Within DFT-r2SCAN, SrV2O6 in C2/m is found to have an average volume per atom of 15 Å^3/atom. Measurements on SrV2O6 (Pnma) find a volume of 12.49 Å³/atom (diffraction).